K3Nb2S11 (C2/c): theory against experiment

Volume
- calculated, r²SCAN+rVV10: 25.87 Å³/atom
- calculated, DFT (PBEsol): 25.82 Å³/atom
- calculated, PET-OMAD-S (machine-learned potential): 25.83 Å³/atom
- measured: 26.06 Å³/atom (diffraction)